Relaxed structures from a DFT study of Ca on Ta's site in LiTaO3 (R3c)

They can include metastable forms and reference structures, such as a clean host or a free molecule. Learned potentials proposed many of the starting structures, and made any amorphous part.

A periodic cell (CaLi38O114Ta37, charge -3), relaxed in r2SCAN:
190
Lattice="7.706 10.3812 4.6005 12.8434 -1.483 -4.6005 -5.1374 11.8642 -4.6005" pbc="T T T"
Li 7.705 10.375 -9.017
O 8.477 8.865 -7.649
O 6.014 10.461 -7.648
O 8.626 11.796 -7.647
Li 5.199 8.891 -6.828
Li 10.244 8.942 -6.826
Li 7.673 13.289 -6.823
Ta 10.265 5.935 -6.173
Ta 2.583 10.377 -6.173
Ta 10.27 14.811 -6.174
Ca 7.706 10.372 -6.123
O 12.204 2.998 -5.217
O 9.264 4.602 -5.215
O 6.76 5.709 -5.214
O 11.917 5.704 -5.218
O 4.379 7.396 -5.177
O 9.639 7.441 -5.192
O 11.948 8.984 -5.177
O 1.555 9.064 -5.217
O -0.932 10.168 -5.216
O 4.198 10.169 -5.19
O 1.927 11.913 -5.217
O 12.219 11.89 -5.214
O 4.138 13.526 -5.212
O 9.281 13.516 -5.19
O 11.926 14.611 -5.217
O 6.79 14.743 -5.18
O 9.645 16.358 -5.219
O 11.845 17.959 -5.215
O 6.568 8.78 -5.144
O 9.654 10.188 -5.144
O 6.898 12.158 -5.146
Li 7.717 7.374 -4.566
Li 5.112 11.873 -4.551
Li 10.297 11.884 -4.566
Li 10.279 2.957 -4.544
Li 2.534 7.424 -4.524
Li 12.845 7.371 -4.524
Li -0.004 11.852 -4.543
Li 7.735 16.327 -4.525
Li 12.841 16.311 -4.543
Ta 10.275 -0.027 -3.864
Ta 7.7 4.438 -3.874
Ta 12.867 4.44 -3.882
Ta -0.015 8.87 -3.882
Ta 5.2 8.869 -3.892
Ta 10.261 8.959 -3.892
Ta -2.588 13.348 -3.863
Ta 2.565 13.344 -3.872
Ta 7.655 13.297 -3.893
Ta 12.847 13.339 -3.873
Ta 10.262 17.812 -3.882
Ta 15.427 17.8 -3.864
O 8.595 -0.195 -2.924
O 5.804 1.529 -2.915
O 10.907 1.537 -2.911
O 3.58 3.114 -2.923
O 8.702 3.134 -2.911
O 13.85 3.111 -2.912
O 6.051 4.243 -2.919
O 11.197 4.242 -2.931
O 3.204 5.943 -2.888
O 8.338 5.983 -2.922
O 13.512 5.961 -2.913
O 11.329 7.541 -2.909
O 0.979 7.553 -2.912
O -1.658 8.685 -2.913
O 3.438 8.653 -2.91
O 8.62 8.687 -2.905
O 13.793 8.694 -2.887
O 0.647 10.418 -2.931
O 5.786 10.427 -2.904
O 16.056 10.433 -2.925
O -1.551 12.021 -2.91
O 3.582 12.022 -2.918
O 8.709 12.012 -2.905
O 13.842 12.009 -2.919
O 0.935 13.132 -2.912
O 11.192 13.12 -2.921
O 16.317 13.151 -2.915
O -1.894 14.889 -2.924
O 3.221 14.873 -2.92
O 8.347 14.929 -2.912
O 13.478 14.859 -2.912
O 0.994 16.444 -2.914
O 16.413 16.43 -2.923
O 6.116 16.489 -2.887
O 11.271 16.466 -2.931
O 3.478 17.578 -2.924
O 8.625 17.611 -2.912
O 13.758 17.567 -2.91
O 10.923 19.329 -2.912
O 6.079 7.538 -2.796
O 10.975 10.385 -2.797
O 6.059 13.197 -2.806
Li 7.721 1.487 -2.251
Li 10.277 5.938 -2.278
Li 2.576 10.363 -2.277
Li 7.705 10.375 -2.253
Li 0.001 14.802 -2.251
Li 10.259 14.819 -2.276
Li 15.391 14.831 -2.252
Li 0 5.917 -2.249
Li 5.118 5.902 -2.225
Li 15.416 5.93 -2.25
Li 12.87 10.371 -2.223
Li 5.125 14.847 -2.225
Li 7.698 19.275 -2.249
Ta 0.017 2.953 -1.567
Ta 5.138 2.951 -1.57
Ta 10.31 2.97 -1.564
Ta 2.588 7.436 -1.593
Ta 7.694 7.409 -1.573
Ta 12.807 7.411 -1.593
Ta 17.976 7.426 -1.567
Ta -0.01 11.819 -1.563
Ta 10.279 11.847 -1.573
Ta 5.142 11.865 -1.571
Ta 15.417 11.861 -1.571
Ta 2.561 16.308 -1.57
Ta 7.72 16.273 -1.593
Ta 12.814 16.333 -1.563
Ta 5.123 20.742 -1.566
O 1.697 2.778 -0.676
O 17.289 8.97 -0.676
O 4.13 19.376 -0.676
O 1.939 0.041 -0.63
O 4.162 1.625 -0.64
O 6.793 2.763 -0.614
O 4.501 4.495 -0.62
O 9.617 4.512 -0.631
O 1.555 6.084 -0.622
O 6.725 6.075 -0.58
O 11.849 6.079 -0.598
O 4.21 7.191 -0.597
O 9.356 7.211 -0.614
O 14.496 7.194 -0.622
O 1.914 8.935 -0.599
O 7.062 8.942 -0.601
O 12.211 8.94 -0.598
O 4.141 10.527 -0.612
O 9.269 10.535 -0.6
O 14.4 10.539 -0.619
O 19.538 10.548 -0.629
O 1.672 11.652 -0.63
O 6.786 11.65 -0.601
O 11.92 11.675 -0.581
O 17.054 11.679 -0.641
O 4.473 13.375 -0.583
O 9.621 13.386 -0.614
O 14.755 13.391 -0.615
O 1.57 14.97 -0.613
O 6.696 14.992 -0.598
O 11.828 14.961 -0.63
O 4.216 16.091 -0.62
O 9.354 16.11 -0.598
O 1.9 17.819 -0.641
O 7.065 17.846 -0.623
O 1.639 20.535 -0.63
Li 7.716 4.438 0.048
Li 2.581 4.454 0.031
Li 5.134 8.885 0.046
Li 10.28 8.891 0.045
Li 15.393 8.896 0.033
Li 2.56 13.332 0.047
Li 7.703 13.345 0.046
Li 12.841 13.35 0.047
Li 5.141 17.771 0.032
Ta 5.142 5.923 0.738
Ta 10.267 5.927 0.721
Ta 2.571 10.377 0.722
Ta 7.704 10.374 0.734
Ta 12.841 10.379 0.739
Ta 5.133 14.82 0.738
Ta 10.274 14.817 0.721
O 3.492 5.726 1.69
O 5.783 7.459 1.681
O 10.92 7.469 1.666
O 3.579 9.043 1.667
O 8.701 9.046 1.687
O 13.838 9.052 1.691
O 6.055 10.177 1.686
O 11.191 10.168 1.682
O 8.358 11.903 1.685
O 6.14 13.497 1.682
O 8.614 14.612 1.667
O 5.785 16.348 1.69
Li 7.698 7.397 2.356
Li 5.13 11.867 2.356
Li 10.285 11.857 2.356

A periodic cell (CaLi38O114Ta37, charge -1), relaxed in r2SCAN with forces of up to 0.10 eV/Å left:
190
Lattice="7.706 10.3812 4.6005 12.8434 -1.483 -4.6005 -5.1374 11.8642 -4.6005" pbc="T T T"
O 8.509 8.921 -7.68
O 5.877 10.404 -7.743
O 8.609 11.927 -7.702
Li 10.322 8.852 -7.072
Li 5.039 8.829 -7.018
Li 7.681 13.399 -6.838
Ca 7.566 10.521 -6.403
Ta 10.276 5.909 -6.194
Ta 2.627 10.406 -6.182
Ta 10.275 14.835 -6.185
O 12.213 3.03 -5.224
O 9.276 4.604 -5.213
O 6.823 5.701 -5.234
O 11.939 5.738 -5.236
O 9.641 7.436 -5.188
O 4.698 7.571 -5.243
O 1.621 9.096 -5.198
O 11.67 9.15 -5.238
O -0.92 10.191 -5.221
O 4.31 10.174 -5.247
O 1.941 11.914 -5.211
O 12.168 11.96 -5.227
O 6.88 12.185 -5.153
O 4.128 13.529 -5.195
O 9.271 13.538 -5.216
O 11.921 14.666 -5.205
O 6.797 14.777 -5.204
O 9.646 16.392 -5.223
O 11.837 18 -5.209
O 7.26 8.975 -4.799
Li 10.281 2.958 -4.562
Li 12.82 7.446 -4.585
O 8.494 9.811 -4.574
Li -0.004 11.871 -4.589
Li 12.862 16.374 -4.586
Li 7.812 7.195 -4.495
Li 2.589 7.425 -4.534
Li 5.099 11.895 -4.546
Li 7.734 16.344 -4.528
Li 10.333 12.086 -4.397
Ta 10.239 0.012 -3.913
Ta 7.705 4.413 -3.856
Ta 12.813 4.457 -3.873
Ta 0.011 8.889 -3.915
Ta 7.617 13.348 -3.916
Ta -2.596 13.414 -3.911
Ta 2.554 13.357 -3.868
Ta 12.855 13.372 -3.891
Ta 10.257 17.801 -3.879
Ta 15.466 17.835 -3.888
Ta 10.229 8.807 -3.819
Ta 5.165 8.916 -3.808
O 3.583 3.151 -2.954
O 13.722 8.686 -2.951
O 16.016 10.449 -2.958
O 10.805 10.468 -3.023
O 8.572 -0.155 -2.94
O 5.772 1.542 -2.95
O 10.906 1.53 -2.916
O 8.703 3.106 -2.91
O 13.843 3.159 -2.917
O 11.169 4.249 -2.937
O 6.044 4.251 -2.933
O 3.231 6.025 -2.94
O 8.305 5.951 -2.894
O 13.486 5.983 -2.915
O 11.265 7.521 -2.91
O 1.048 7.598 -2.939
O -1.626 8.67 -2.927
O 3.542 8.738 -2.905
O 0.586 10.45 -2.908
O 5.814 10.483 -2.918
O 3.563 12.036 -2.917
O 13.821 12.031 -2.933
O -1.634 12.066 -2.906
O 8.71 12.11 -2.915
O 0.889 13.151 -2.925
O 11.203 13.166 -2.922
O 16.31 13.166 -2.913
O -1.887 14.932 -2.94
O 3.194 14.885 -2.922
O 13.506 14.903 -2.92
O 8.365 14.967 -2.925
O 0.969 16.46 -2.883
O 6.121 16.472 -2.869
O 11.294 16.531 -2.894
O 16.434 16.464 -2.926
O 3.481 17.572 -2.895
O 8.615 17.634 -2.929
O 13.799 17.612 -2.932
O 10.888 19.36 -2.936
O 6.1 7.568 -2.817
O 6.039 13.236 -2.805
Li 7.808 10.343 -2.73
O 8.776 8.539 -2.596
Li 7.686 1.492 -2.255
Li 15.415 5.935 -2.268
Li 0.007 5.951 -2.274
Li 2.53 10.417 -2.252
Li 12.799 10.384 -2.29
Li -0.007 14.84 -2.264
Li 15.428 14.842 -2.252
Li 10.271 14.862 -2.289
Li 7.717 19.291 -2.257
Li 5.116 5.914 -2.24
Li 10.227 5.914 -2.187
Li 5.105 14.869 -2.224
Ta 0.009 2.975 -1.59
Ta 5.128 2.98 -1.583
Ta 10.289 2.961 -1.555
Ta 2.563 7.405 -1.556
Ta 12.849 7.407 -1.566
Ta 17.969 7.456 -1.584
Ta -0.061 11.893 -1.601
Ta 5.147 11.898 -1.565
Ta 10.244 11.883 -1.574
Ta 15.385 11.872 -1.589
Ta 2.558 16.332 -1.562
Ta 7.722 16.274 -1.6
Ta 12.906 16.327 -1.598
Ta 5.136 20.776 -1.598
Ta 7.657 7.395 -1.485
O 1.94 0.075 -0.66
O 4.158 1.639 -0.662
O 1.711 2.82 -0.728
O 17.257 9.01 -0.737
O 11.911 11.643 -0.665
O 17.039 11.695 -0.67
O 4.147 19.406 -0.69
O 1.645 20.555 -0.659
O 6.781 2.758 -0.63
O 4.468 4.504 -0.628
O 9.623 4.5 -0.62
O 6.693 6.002 -0.564
O 1.572 6.097 -0.619
O 11.836 6.098 -0.602
O 4.214 7.211 -0.618
O 14.492 7.236 -0.626
O 12.18 8.949 -0.641
O 1.906 8.956 -0.647
O 14.397 10.53 -0.636
O 4.101 10.568 -0.628
O 9.264 10.559 -0.616
O 19.537 10.578 -0.644
O 1.571 11.65 -0.622
O 6.759 11.69 -0.576
O 4.457 13.401 -0.584
O 9.637 13.422 -0.618
O 14.737 13.388 -0.618
O 1.564 14.978 -0.614
O 6.706 15.011 -0.586
O 11.855 15.057 -0.626
O 4.214 16.104 -0.615
O 9.378 16.137 -0.62
O 1.912 17.844 -0.635
O 7.095 17.875 -0.633
O 9.304 7.149 -0.511
O 7.003 8.909 -0.534
Li 2.571 4.474 0.04
Li 10.257 8.881 0.012
Li 15.399 8.914 0.034
Li 2.539 13.334 0.038
Li 7.702 13.367 0.049
Li 12.816 13.354 0.033
Li 5.168 17.797 0.003
Li 7.716 4.421 0.055
Li 5.092 8.908 0.066
Ta 5.136 5.926 0.743
Ta 2.545 10.388 0.707
Ta 7.691 10.391 0.701
Ta 12.851 10.38 0.716
Ta 5.117 14.83 0.731
Ta 10.272 14.866 0.714
Ta 10.271 5.929 0.755
O 3.552 9.059 1.648
O 3.468 5.749 1.678
O 5.753 7.468 1.679
O 10.937 7.47 1.675
O 8.706 9.083 1.68
O 13.842 9.075 1.699
O 6.051 10.198 1.68
O 11.192 10.181 1.653
O 8.343 11.93 1.669
O 6.136 13.521 1.679
O 8.624 14.663 1.654
O 5.788 16.357 1.693
Li 7.689 7.43 2.342
Li 5.102 11.875 2.313
Li 10.277 11.882 2.315
Li 7.719 10.362 4.539

A periodic cell (CaLi38O114Ta37, charge +1), relaxed in r2SCAN:
190
Lattice="7.706 10.3812 4.6005 12.8434 -1.483 -4.6005 -5.1374 11.8642 -4.6005" pbc="T T T"
Li 7.725 10.352 -9.148
O 8.495 8.902 -7.678
O 8.615 11.87 -7.657
O 6.015 10.448 -7.615
Li 5.065 8.874 -6.993
Li 7.666 13.34 -6.821
Ca 7.751 10.432 -6.263
Ta 10.295 5.923 -6.218
Ta 2.609 10.39 -6.182
Ta 10.255 14.81 -6.148
O 9.646 7.598 -5.282
O 12.203 3.021 -5.212
O 9.272 4.68 -5.181
O 6.8 5.696 -5.226
O 11.915 5.755 -5.197
O 4.606 7.515 -5.193
O 11.911 9.029 -5.21
O 1.609 9.066 -5.196
O 4.28 10.135 -5.222
O -0.935 10.171 -5.218
O 1.946 11.907 -5.208
O 12.189 11.917 -5.202
O 4.138 13.516 -5.186
O 9.27 13.504 -5.186
O 11.91 14.627 -5.198
O 6.782 14.735 -5.184
O 9.638 16.375 -5.205
O 11.847 17.962 -5.196
O 6.923 12.104 -5.129
O 7.006 8.874 -4.764
Li 0.02 11.833 -4.653
Li 10.269 2.962 -4.552
Li 7.873 7.138 -4.612
Li 12.987 7.314 -4.576
Li 2.564 7.389 -4.574
Li 5.123 11.843 -4.552
Li 12.852 16.321 -4.575
Li 7.729 16.32 -4.516
Li 10.379 12.111 -4.378
O 7.968 9.596 -3.954
Ta 10.299 -0.025 -3.858
Ta 7.682 4.408 -3.855
Ta 12.816 4.433 -3.85
Ta 10.557 8.724 -3.935
Ta 0.036 8.868 -3.911
Ta 7.604 13.318 -3.892
Ta -2.593 13.39 -3.878
Ta 2.59 13.365 -3.896
Ta 12.877 13.359 -3.87
Ta 10.28 17.773 -3.852
Ta 15.433 17.813 -3.881
Ta 5.036 8.884 -3.768
O 10.776 10.412 -3.076
O -1.626 8.654 -2.954
O 8.632 8.669 -3.038
O 8.608 -0.199 -2.916
O 5.766 1.537 -2.941
O 10.906 1.54 -2.894
O 3.577 3.133 -2.931
O 8.697 3.127 -2.897
O 13.822 3.138 -2.882
O 11.163 4.25 -2.917
O 6.047 4.263 -2.899
O 3.2 5.996 -2.915
O 8.297 6.024 -2.938
O 13.488 5.979 -2.909
O 11.263 7.455 -2.859
O 0.997 7.563 -2.896
O 3.41 8.717 -2.877
O 13.716 8.675 -2.929
O 5.701 10.447 -2.884
O 16.03 10.438 -2.912
O 0.601 10.454 -2.939
O 3.53 12.037 -2.887
O 13.846 12.027 -2.914
O 8.696 12.067 -2.903
O 11.21 13.128 -2.913
O 0.896 13.171 -2.925
O 16.32 13.169 -2.884
O -1.903 14.926 -2.927
O 3.202 14.891 -2.925
O 8.337 14.942 -2.916
O 13.5 14.898 -2.911
O 0.968 16.463 -2.884
O 6.106 16.512 -2.89
O 11.291 16.482 -2.882
O 16.418 16.47 -2.904
O 3.469 17.589 -2.929
O 8.628 17.616 -2.917
O 13.787 17.62 -2.885
O 10.91 19.329 -2.912
O 6.02 7.569 -2.75
Li -2.499 10.311 -2.762
O -1.657 12.044 -2.82
O 6.018 13.202 -2.805
Li 7.693 1.477 -2.281
Li 0 5.914 -2.259
Li 10.249 14.825 -2.286
Li -0.022 14.872 -2.253
Li 7.691 19.269 -2.265
Li 5.059 5.882 -2.225
Li 10.192 5.875 -2.188
Li 15.419 5.915 -2.242
Li 2.507 10.396 -2.212
Li 12.866 10.391 -2.219
Li 5.115 14.877 -2.226
Li 15.419 14.852 -2.246
Li 7.591 10.556 -2.14
Ta 0.009 2.966 -1.573
Ta 5.121 2.96 -1.566
Ta 10.296 2.965 -1.56
Ta 17.966 7.427 -1.563
Ta 0.034 11.943 -1.649
Ta 10.242 11.864 -1.575
Ta 15.422 11.863 -1.554
Ta 2.564 16.33 -1.566
Ta 7.718 16.273 -1.596
Ta 12.874 16.313 -1.573
Ta 5.13 20.76 -1.59
Ta 7.592 7.32 -1.506
Ta 2.542 7.38 -1.535
Ta 12.916 7.386 -1.514
Ta 5.089 11.895 -1.548
O 1.696 2.788 -0.694
O 9.332 7.227 -0.679
O 17.308 8.977 -0.664
O 11.91 11.604 -0.672
O 4.142 19.399 -0.678
O 1.951 0.052 -0.626
O 4.166 1.626 -0.622
O 6.784 2.754 -0.626
O 4.481 4.499 -0.611
O 9.613 4.521 -0.638
O 1.546 6.073 -0.59
O 11.857 6.091 -0.592
O 4.201 7.186 -0.602
O 14.538 7.233 -0.594
O 1.931 8.938 -0.606
O 7.06 8.938 -0.629
O 12.201 8.929 -0.636
O 4.101 10.549 -0.587
O 9.246 10.527 -0.643
O 14.403 10.535 -0.616
O 19.542 10.559 -0.623
O 1.62 11.65 -0.621
O 6.757 11.65 -0.62
O 17.053 11.679 -0.622
O 4.44 13.401 -0.556
O 9.637 13.383 -0.611
O 14.754 13.397 -0.591
O 1.566 14.984 -0.611
O 6.682 15.012 -0.592
O 11.848 15.02 -0.603
O 4.211 16.11 -0.609
O 9.362 16.109 -0.613
O 1.906 17.839 -0.631
O 7.095 17.867 -0.639
O 1.641 20.544 -0.645
O 6.712 6.018 -0.538
Li 10.271 8.887 0.027
Li 12.811 13.328 0.038
Li 7.684 13.352 0.047
Li 5.173 17.806 -0.022
Li 2.561 4.438 0.055
Li 7.715 4.407 0.083
Li 5.114 8.894 0.06
Li 15.437 8.926 0.063
Li 2.539 13.341 0.078
Ta 10.261 5.938 0.721
Ta 2.558 10.382 0.743
Ta 7.687 10.373 0.734
Ta 12.844 10.367 0.731
Ta 5.115 14.824 0.741
Ta 10.266 14.84 0.726
Ta 5.085 5.914 0.779
O 10.907 7.487 1.639
O 3.45 5.742 1.707
O 5.755 7.462 1.675
O 3.542 9.053 1.692
O 8.689 9.06 1.683
O 13.843 9.06 1.71
O 6.038 10.17 1.669
O 11.185 10.178 1.66
O 8.333 11.914 1.67
O 6.136 13.519 1.688
O 8.616 14.634 1.669
O 5.778 16.364 1.721
Li 10.268 11.867 2.339
Li 7.684 7.418 2.353
Li 5.123 11.865 2.361

A periodic cell (CaLi38O114Ta37, charge +3), relaxed in r2SCAN with forces of up to 0.12 eV/Å left:
190
Lattice="7.706 10.3812 4.6005 12.8434 -1.483 -4.6005 -5.1374 11.8642 -4.6005" pbc="T T T"
O 6.054 10.462 -7.673
O 8.654 11.663 -7.506
O 8.643 8.638 -7.297
Li 7.704 13.268 -6.826
Ta 10.372 5.733 -6.344
Ta 2.599 10.387 -6.187
Ta 10.273 14.836 -6.174
Ca 7.532 10.321 -6.086
O 8.406 8.06 -5.974
O 4.791 7.628 -5.362
O 9.638 7.575 -5.422
O 6.04 8.452 -5.389
O 6.802 5.685 -5.258
O 11.614 9.176 -5.274
O 12.201 3.054 -5.238
O 9.288 4.624 -5.246
O 11.885 5.797 -5.196
O 1.6 9.062 -5.204
O -0.938 10.182 -5.208
O 1.895 11.913 -5.207
O 12.147 11.924 -5.224
O 4.119 13.532 -5.222
O 9.268 13.547 -5.205
O 11.927 14.629 -5.218
O 6.778 14.735 -5.168
O 9.668 16.402 -5.221
O 11.871 17.99 -5.197
O 4.189 10.251 -5.112
O 6.913 12.119 -5.127
Li 12.806 16.317 -4.718
Li 12.778 -1.386 -4.566
Li 12.914 7.385 -4.56
Li -0.066 11.888 -4.619
Li 5.1 11.958 -4.558
Li 10.28 2.954 -4.531
Li 7.747 16.328 -4.543
Li 7.374 7.286 -4.382
Li 2.415 7.409 -4.443
Li 10.335 12.168 -4.394
Ta 15.407 17.572 -4.062
Ta 12.865 13.274 -3.952
Ta 10.284 0.005 -3.859
Ta 7.711 4.437 -3.874
Ta 12.828 4.447 -3.85
Ta 0.026 8.858 -3.931
Ta 2.562 13.306 -3.933
Ta 7.648 13.319 -3.897
Ta -2.632 13.383 -3.861
Ta 10.282 17.797 -3.862
Ta 10.413 8.849 -3.746
Ta 5.02 9.039 -3.703
O 8.581 8.806 -3.216
O 8.315 6.059 -2.991
O -1.632 8.602 -2.992
O 8.773 12.027 -2.974
O 13.866 12.011 -2.951
O -1.539 12.06 -2.97
O 13.576 14.823 -2.958
O 3.255 14.857 -2.953
O 16.457 16.363 -2.997
O 1.017 16.471 -2.958
O 13.799 17.51 -3.028
O 8.611 -0.191 -2.908
O 10.925 1.548 -2.903
O 5.787 1.55 -2.935
O 8.719 3.149 -2.92
O 13.828 3.148 -2.894
O 3.598 3.169 -2.948
O 6.077 4.268 -2.923
O 11.178 4.257 -2.927
O 3.233 6.044 -2.946
O 13.489 5.991 -2.911
O 11.249 7.489 -2.878
O 1.007 7.555 -2.92
O 6.071 7.649 -2.877
O 3.376 8.739 -2.897
O 13.73 8.676 -2.944
O 0.575 10.407 -2.877
O 10.944 10.426 -2.923
O 16.044 10.432 -2.933
O 5.872 10.487 -2.906
O 3.586 12.028 -2.926
O 16.351 13.15 -2.911
O 0.927 13.161 -2.893
O 11.235 13.156 -2.922
O -1.93 14.926 -2.933
O 8.363 14.941 -2.926
O 6.132 16.518 -2.914
O 11.302 16.496 -2.887
O 3.496 17.585 -2.946
O 8.642 17.622 -2.927
O 10.934 19.345 -2.904
O 6.059 13.206 -2.804
Li -2.245 10.326 -2.554
Li 12.861 19.205 -2.637
Li 7.715 1.514 -2.304
Li 0.101 5.885 -2.271
Li 5.129 5.937 -2.26
Li 15.445 5.93 -2.256
Li 10.256 14.849 -2.3
Li -0.024 14.876 -2.344
Li 5.186 14.879 -2.309
Li 7.691 19.265 -2.284
Li 10.217 5.876 -2.222
Li 2.499 10.421 -2.195
Li 7.783 10.421 -2.222
Li 12.891 10.389 -2.215
Li 15.483 14.772 -2.227
Ta 12.951 16.149 -1.737
Ta 2.622 16.206 -1.685
Ta 0 2.988 -1.581
Ta 5.133 2.975 -1.571
Ta 10.308 2.981 -1.56
Ta 7.694 7.431 -1.586
Ta 18.017 7.439 -1.559
Ta 0.006 11.9 -1.644
Ta 5.144 11.903 -1.554
Ta 15.429 11.861 -1.566
Ta 7.732 16.271 -1.616
Ta 5.145 20.814 -1.595
Ta 2.55 7.397 -1.527
Ta 12.92 7.409 -1.528
Ta 10.287 11.92 -1.547
O 4.123 1.669 -0.657
O 9.624 4.542 -0.661
O 9.364 7.262 -0.682
O 7.102 9.002 -0.676
O 17.332 8.979 -0.674
O 1.573 14.958 -0.668
O 1.901 17.777 -0.695
O 7.1 17.867 -0.666
O 1.896 0.043 -0.598
O 1.648 2.783 -0.632
O 6.785 2.766 -0.614
O 4.512 4.536 -0.635
O 1.549 6.08 -0.612
O 6.732 6.146 -0.625
O 11.874 6.107 -0.602
O 4.218 7.23 -0.615
O 14.543 7.25 -0.598
O 1.913 8.938 -0.603
O 12.211 8.95 -0.63
O 14.407 10.542 -0.622
O 4.12 10.55 -0.629
O 9.279 10.572 -0.643
O 19.536 10.587 -0.63
O 1.59 11.623 -0.619
O 6.777 11.694 -0.594
O 11.933 11.667 -0.627
O 17.058 11.674 -0.63
O 4.424 13.385 -0.588
O 9.642 13.436 -0.626
O 14.775 13.401 -0.623
O 6.691 14.992 -0.637
O 11.86 15.06 -0.632
O 4.225 16.099 -0.639
O 9.366 16.133 -0.614
O 4.133 19.443 -0.646
O 1.683 20.563 -0.556
Li 5.203 17.811 -0.133
Li 2.59 4.443 0.044
Li 7.715 4.464 -0.045
Li 15.449 8.935 0.039
Li 7.723 13.375 0.047
Li 5.162 8.915 0.069
Li 10.286 8.916 0.054
Li 2.53 13.299 0.067
Li 12.852 13.35 0.078
Ta 5.129 5.946 0.732
Ta 10.29 5.95 0.702
Ta 2.58 10.367 0.74
Ta 7.724 10.413 0.726
Ta 12.863 10.387 0.731
Ta 5.117 14.755 0.67
Ta 10.29 14.876 0.723
O 3.501 5.753 1.687
O 5.801 7.474 1.684
O 10.9 7.491 1.66
O 3.584 9.063 1.692
O 8.718 9.072 1.659
O 13.842 9.067 1.706
O 6.081 10.171 1.675
O 11.196 10.198 1.681
O 8.371 11.936 1.679
O 6.15 13.498 1.655
O 8.65 14.637 1.67
O 5.891 16.28 1.664
Li 7.738 7.424 2.18
Li 10.299 11.92 2.339
Li 5.139 11.851 2.363
